DFT results

- ScY2AlO6 (space group R3): PBE (remark: doubtful) hole conductivity effective mass (directional harmonic mean) 1.894 m_e
- TlBi (space group Pm-3m): r2SCAN mean atomic volume 30.9 A^3/atom
- ordered Hf0.5Zr0.5O2 (space group Cmmm): WC theoretical bandgap energy 3.52 eV
- K2AuInI6 (space group P4/mmm): PET-OMat-S (machine-learned potential) ΔH_f -0.84 eV atom⁻¹
- Hf3SnS8 (space group P-3m1): GLLB-SC hole conductivity effective mass (directional harmonic mean) 0.811 m_e
- KLiNb2O6 (space group R3): HSE06@PBE theoretical minimum direct band gap 4.491 eV
- BaTiO2S (space group Pm): LDA (remark: doubtful) electron effective mass m* 0.72 m_e
- MnFeCoNi5 (space group P4/mmm), cell parameters taken from MnFePtNi5: PBEsol largest atomic spin magnetic moment 3.081 μB
- ZnTe (space group F-43m): RPBE mean atomic volume 30.7 A^3/atom [lab value: volume = 28.22 Å³/atom (diffraction)]
- ordered Si0.5Ge0.5 (space group R3m), +2.4% (0001) biaxial strain, out-of-plane dimension fixed: PBEsol lowest optical-branch frequency at the BZ center (negative for an imaginary mode) 89.64 cm⁻¹
- ordered ZnS0.75Te0.25 (space group Cm), pressure: 4 GPa: PBEsol mean atomic volume 20.6 A^3/atom
- LiZnN (space group F-43m), -0.8% biaxial strain in the (110) plane: PBEsol strain energy per atom 1.196 meV per atom, mean in-plane normal stress in the tension-positive convention -2.266 GPa
- CSiO4 (space group Imm2), pressure: 7.5 GPa: PBE electron effective mass m* 0.67 m_e
- KCuH3 (space group I4/mcm): PBEsol (remark: doubtful: the cells may differ in a second way, such as a distortion that only some of them made, so their differences needn't come from the stated change; without LO-TO splitting) highest-frequency Γ mode without LO–TO splitting 1491 cm⁻¹
- rock-salt NaBr (space group Fm-3m), +3% uniaxial strain along [001], other dimensions held: PBEsol+D3(BJ) (remark: without LO-TO splitting) highest-frequency Γ mode without LO–TO splitting 160 cm⁻¹ [lab value: NaBr (Fm-3m): highest zone-centre phonon = 135 cm⁻¹ (film, far-infrared transmission)]
- PbZnO2 (space group P4/nmm): rev-vdW-DF2 ΔH_f -1.21 eV atom⁻¹
- InGaBSb3 (space group Cm), +2% uniaxial strain along [010]: PET-OMat-S (machine-learned potential) mean atomic volume 27.8 A^3/atom
- NaSr2TaS6 (space group Fm-3m): PBEsol ΔH_f -1.10 eV atom⁻¹
- ZrCo6Ge6 (space group P6/mmm), +1.6% (11-20) biaxial strain, out-of-plane dimension fixed: LDA mean density of states in a window of roughly ±0.4 eV centred on E_F 0.767 states/eV per atom, strain energy per atom 10.03 meV per atom, mean in-plane normal stress in the tension-positive convention 7.734 GPa
- ordered Sc0.5Al0.5N (space group P4/mmm): MACE-MPA-0 (machine-learned potential) lowest optical-branch frequency at the BZ center (negative for an imaginary mode) 120.6 cm⁻¹
- Sr2HfTiO6 (space group C2/m): MACE-MPA-0 (machine-learned potential) lowest optical-branch frequency at the BZ center (negative for an imaginary mode) 55.65 cm⁻¹
- ordered CdSe0.5S0.5 (space group P-4m2): PBE unit cell dimension a 4.277 Å, c-axis length 6.050 Å, density ρ 5.039 g/cm³, average nearest-neighbour interatomic distance 2.599 Å, minimum first-shell distance around Se 2.662 Å, maximum first-shell Se–neighbour separation r_max 2.662 Å
- Mg3FeB8 (space group Cmmm): PET-OMat-S (machine-learned potential) (remark: without LO-TO splitting) highest-frequency Γ mode without LO–TO splitting 876 cm⁻¹
- C15 ZrZn2 (space group Fd-3m), at 5 GPa: optB88-vdW lowest optical-branch frequency at the BZ center (negative for an imaginary mode) 100.1 cm⁻¹